orthorhombic PtSi (Pnma, orthorhombic) (uniaxial [010] strain of +1%) was studied in DFT (PBE), where its atomic volume equals 15.4 Å^3/atom. Experiment gives unstrained PtSi (Pnma) a volume of 14.79 Å³/atom (diffraction).